Computed values

formula	symmetry	case	functional	remark	result	experiment
Hf2Au3	I4/mmm, No. 139	(110) facet, 7.3 Å slab	HISS	-	workfunction 4.52 eV	-
Ga3As2Sb	P-4m2, No. 115	V(Ga) (q = 0) center (site 2 of 3), 24-atom cell, μ_i = μ_i(pure element)	MACE-MPA-0 (machine-learned potential)	-	defect formation enthalpy ΔH_f 1.74 eV	-
SnZnSe2	P6_3mc, No. 186	sheet, thickness of 2 layers	HISS	doubtful	EA 5.92 eV	-
matlockite-type BaFI	P4/nmm, No. 129	(100) facet, 11.5 Å slab	DFT-r2SCAN	-	EA 1.03 eV	-
YScIn2N4	P4mm, No. 99	(110) facet, 7.0 Å slab	HSE12s	-	calculated smallest direct gap 1.845 eV	-
MgLaPd2Ge2	P-3m1, No. 164	(10-10) facet, 15.0 Å slab	DFT-PBEsol	-	calculated E_g 0.00 eV	-
Ga2SbAs	Cm, No. 8	-	HISS	-	calculated E_g 0.75 eV	GaAs0.5Sb0.5 (alloy, F-43m): band gap = 0.81 eV
YTa2Ge2	I4/mmm, No. 139	-	DFT (LDA)	-	electronic density of states near the Fermi level (within about 0.4 eV) 0.320 states/eV per atom	-
AuAg12Sn3	Amm2, No. 38	V(Ag) (q = 0) center (site 6 of 7), 32-atom host supercell	DFT-r2SCAN	-	electronic density of states near the Fermi level (within about 0.4 eV) 0.287 states/eV per atom	-
Cd8S7Se	P3m1, No. 156	V(S) (q = 0) center (site 5 of 7), 48-atom host supercell	DFT-HSE06	-	calculated widest gap in the density of states around E_F 1.927 eV; calculated highest occupied to lowest unoccupied eigenvalue gap 1.927 eV	-
CaPd2Au4	I4/mmm, No. 139	(101) facet, 12.7 Å slab	DFT-PBEsol	-	specific surface energy 1.29 J/m2	-
CaPd6As4	P-6m2, No. 187	P(As) center (9-fold site), site fraction 1/12	DFT-PBEsol	-	substitutional energy -0.33 eV	-
Ta3Nb3Mo2	R-3m, No. 166	-	DFT-r2SCAN	-	transverse sound velocity v_t of the polycrystalline aggregate 1.773 km s⁻¹; elastic Debye temperature θ_D 231.4 K	-
La2Pd6Al	P-3m1	-	DFT-PBEsol	-	bulk modulus K 123 GPa	-
Ta5WPt2	P-4m2, No. 115	-	EAM (force field)	-	transverse sound velocity v_t of the polycrystalline aggregate 1.925 km s⁻¹; elastic Debye temperature θ_D 247.0 K	-
ScRhGa5	P4/mmm, No. 123	Au(Rh) center, site fraction 1/4	HSE03	-	electronic density of states near the Fermi level (within about 0.4 eV) 0.272 states/eV per atom	-
AgNCS	P2_1/m, No. 11	-	r²SCAN+D3(BJ)	-	average distance from S to the nearest atom 1.632 angstrom	-
SrMnTeO6	P312, No. 149	(11-20) facet, 5.1 Å slab	DFT-r2SCAN	-	net magnetization 0.33 Bohr magnetons per atom	-
Pd5Te	C2/m, No. 12	-	DFT-HSE06	-	calculated E_g 0.00 eV	Pd5Te (phase not stated): band gap = 0 eV (a metal, no gap)
VSn2TaTe8	P2/m, No. 10	-	vdW-DF-cx	-	net magnetization 0.09 Bohr magnetons per atom	-
Sn5STe4	R-3m, No. 166	-	DFT (LDA)	doubtful: it includes the strain energy of another functional's geometry	ΔE_f -0.28 eV per atom	-
RuTlOCl4	-	V(Tl) (q = 0) center in a sheet, 28-atom host supercell	DFT-r2SCAN	-	electronic density of states near the Fermi level (within about 0.4 eV) 0.459 states/eV per atom	-
NbReS4	P-1	-	HSE06+D3(BJ)	-	electronic density of states near the Fermi level (within about 0.4 eV) 0.143 states/eV per atom	-
CsAgTeCl6	P312	(11-20) surface, 6.9 Å film	DFT (LDA)	doubtful: it includes the strain energy of another functional's geometry	specific surface energy 0.23 J/m2	-
Pd4Bi3	I4/mmm, No. 139	V(Pd) (q = 0) center (14-fold site), 35-atom host supercell	HISS	-	electronic density of states near the Fermi level (within about 0.4 eV) 0.291 states/eV per atom	-
K2Li2ZrTe4	C222, No. 21	vanadium dopant on a zirconium site, site fraction 1/4	DFT-HSE06	doubtful: the step to a band edge, which was taken from another method's bands, may not hold here	calculated widest gap in the density of states around E_F 1.809 eV; calculated highest occupied to lowest unoccupied eigenvalue gap 1.809 eV	-
TiMnS4	P2/m	-	BEEF-vdW	-	net magnetization 0.49 Bohr magnetons per atom	-
Sr2CoNbO6	Fm-3m	neutral O interstitial, 40-atom cell, from the pure elements	DFT-r2SCAN	-	defect formation enthalpy ΔH_f 2.01 eV	-
PbZnTe2	-	V(Te) (q = 0) center (next to 3 Pb) in a sheet, 36-atom cell, μ_i = μ_i(pure element)	PBEsol+D3	doubtful: it includes the strain energy of another functional's geometry	defect formation enthalpy ΔH_f 1.57 eV	-
PdAuAl2	Pmn2_1, No. 31	-	DFT-r2SCAN	-	mass per unit volume 9.154 g/cc; average nearest-neighbor distance 2.537 angstrom; average distance between Au and its 10 nearest neighbours 2.776 angstrom; average distance between Pd and its 10 nearest neighbours 2.767 angstrom	-
CaY2ZrP4	P2/m	neutral Zr-on-Ca antisite, 32-atom cell, from the pure elements	DFT (LDA)	doubtful: it includes the strain energy of another functional's geometry	defect formation enthalpy ΔH_f -0.79 eV	-
reidite (ZrSiO4)	I4_1/a, No. 88	Ti(Zr) center, site fraction 1/4	DFT-HSE06	-	calculated widest gap in the density of states around E_F 4.069 eV; calculated highest occupied to lowest unoccupied eigenvalue gap 4.069 eV	undoped ZrSiO4 (I41/amd): band gap = 7.1 eV (estimate from synchrotron-excited luminescence spectra)